Simulation summary

With LDA, we obtain for NbCo3 intermetallic (P63mc) a formation energy per atom of -0.17 eV atom⁻¹. Measurements on NbCo3 (phase not stated) find a formation enthalpy of -14.1 kcal/mol (298 K).
Calculations on Al2W3O12 (aluminum tungsten oxide) (Pbcn) with r²SCAN0 yield a formation energy per atom of -2.55 eV atom⁻¹.
Calculations on rock-salt KF with r²SCAN+rVV10 yield a formation energy per atom of -2.97 eV atom⁻¹. When it is measured, the formation enthalpy is -134.46 kcal/mol (rock-salt).
Calculations on monoclinic NdPO4 with vdW-DF3-opt2 yield a formation energy per atom of -3.17 eV atom⁻¹. Experiment gives it a formation enthalpy of -1965 kJ/mol (monazite, powder, 298.15 K, high temperature drop solution calorimetry).
Calculations on BaAl4Se7 (barium aluminum selenide) (Pc) with LDA yield a formation energy per atom of -1.09 eV atom⁻¹.
With MS2, we obtain for HoAu3 intermetallic (Pmmn) a formation energy per atom of -0.71 eV atom⁻¹.
With rVV10, we obtain for YB4 (P4/mbm) a formation energy per atom of -0.57 eV atom⁻¹. In experiments on it, the formation enthalpy is -261.7 kJ/mol (UB4 type, 298 K, reaction calorimetry with Pt).
With BLYP, we obtain for Fe2BP3O12 (P63/m) a formation energy per atom of -2.00 eV atom⁻¹.
With PBE, we obtain for TlHgCl3 (thallium mercury chloride) (Pnma) (remark: it relaxed far from the starting structure) a formation energy per atom of -0.82 eV atom⁻¹.
Calculations on YFe3 intermetallic (R-3m) with r²SCAN+D4 yield a formation energy per atom of 0.02 eV atom⁻¹.
Calculations on cementite (Fe3C) (Pnma) with r2SCAN yield a formation energy per atom of 0.16 eV atom⁻¹. As measured, it has a formation enthalpy of 25.02 kJ/mol (298 K).
With SCAN, we obtain for tetragonal TlS (I4/mcm) a formation energy per atom of -0.26 eV atom⁻¹. As measured, it has a formation enthalpy of -52.72 kJ/mol (298 K).
With RPA, we obtain for MgAl2O4 spinel (Fd-3m) (on the r2SCAN structure) a formation energy per atom of -3.36 eV atom⁻¹. In the lab, it shows a formation enthalpy of -548.76 kcal/mol (298 K).
Calculations on C40 VSi2 (P6422) with r²SCAN+D4 yield a formation energy per atom of -0.51 eV atom⁻¹. In the lab, it shows a formation enthalpy of -30 kcal/mol (298 K).
Calculations on Ba3Er2P4S16 (Pbcn) with SCAN yield a formation energy per atom of -1.38 eV atom⁻¹.
With revPBE+D3, we obtain for Na3Li(SO4)2·6H2O (R3c) a formation energy per atom of -1.37 eV atom⁻¹.
With revTPSS, we obtain for monoclinic Ga2S3 a formation energy per atom of -0.67 eV atom⁻¹. In experiments on it, the formation enthalpy is -516.3 kJ/mol (298 K).
With r²SCAN+rVV10, we obtain for inverse spinel CoGa2O4 (Imma) a formation energy per atom of -1.88 eV atom⁻¹.
Calculations on MoF5 (molybdenum fluoride) (C2/m) with PBE (remark: it relaxed far from the starting structure) yield a formation energy per atom of -2.49 eV atom⁻¹. In experiments on MoF5 (C2/m), the formation enthalpy is -1387 kJ/mol (alkaline hydrolysis calorimetry).
With revPBE, we obtain for BaIn2O4 (barium indium oxide) (P21/c) a formation energy per atom of -1.71 eV atom⁻¹.
Calculations on spinel Ag2MoO4 with revPBE+D3 (remark: D3 may have made this false) yield a formation energy per atom of -1.07 eV atom⁻¹. Measurements on it find a formation enthalpy of -840.9 kJ/mol, or -1.245 eV per atom.
Calculations on Sc5Pb3 intermetallic (P63/mcm) with AM05 yield a formation energy per atom of -0.52 eV atom⁻¹. Measurements on Sc5Pb3 (P63/mcm) find a formation enthalpy of -490 kJ/mol, or -0.635 eV per atom (give or take 0.03, by direct synthesis calorimetry).
Calculations on Sn2Ta2O7 (tin tantalum oxide) (Fd-3m) with PBEsol yield a formation energy per atom of -2.27 eV atom⁻¹.
Calculations on EuIrGe3 (europium iridium germanide) (I4mm) with r2SCAN yield a formation energy per atom of -0.64 eV atom⁻¹.